Computed values

Crystal & Symmetry & System & Theory & Volume [Å³/atom] & measured \\
\hline
MgZnO2 & R-3m & - & HSE & 9.5 & - \\
Si7C & Pmm2 & -2.4% uniaxial strain along [010] & GFN1-xTB (tight binding) & 18.6 & - \\
Pb6S2TeSe3 & Cm & - & GGA-PBEsol & 28.2 & - \\
Lu3GeS2 & P-3m1 & - & r²SCAN & 21.0 & - \\
TiZr3N4 & Pmm2 & - & GGA-PBEsol & 11.2 & - \\
IrCoSb2Te2 & P21 & - & GGA-PBEsol & 20.8 & - \\
GeSi3 & P3m1 & at p = 4 GPa & r²SCAN & 19.9 & - \\
Be4SO3 & Cm & - & GGA-PBEsol & 8.6 & - \\
InCsS2 & I-4m2 & - & r²SCAN & 29.6 & - \\
InZr2N & P63/mmc & - & GGA-PBEsol & 17.0 & - \\
AlIn4P3Sb2 & Imm2 & - & SevenNet-0 (machine-learned potential) & 28.8 & - \\
CuAg2SiTe4 & I-42m & - & PET-OMAD-S (machine-learned potential) & 28.0 & - \\
Ca4PoTe3 & Pm-3m & - & revTPSS & 33.0 & - \\
Al4PAs2Sb & R3m & at p = 3 GPa & DFT-LDA & 22.6 & - \\
NaKN2Cl & C2/m & - & HSE & 20.7 & - \\
α-V2O5 & Pmmn & - & GGA-PBEsol & 12.7 & volume = 12.65 Å³/atom (diffraction) \\
Ga3AgBa & I4mm & +0.8% (001) biaxial strain & optB88-vdW & 24.2 & - \\
HgZnCd2Te4 & Pm & - & HSE & 33.7 & - \\
PbRuTeO6 & P312 & -1% biaxial strain in the (0001) plane & SevenNet-0 (machine-learned potential) & 14.6 & - \\
TiWGe2 & P-6m2 & - & r²SCAN & 15.8 & - \\
ZnHgS2 & R3m & - & r²SCAN+D3(BJ)-ATM & 22.4 & - \\
CdVBr4 & C2/m & - & DFT-LDA & 25.6 & - \\
Sc2TeSe & R3m & - & SCAN & 22.6 & - \\
Sr3Al2O6 & I4/mmm & +0.8% biaxial strain in the (001) plane & rigid-ion Morse (force field) & 13.2 & - \\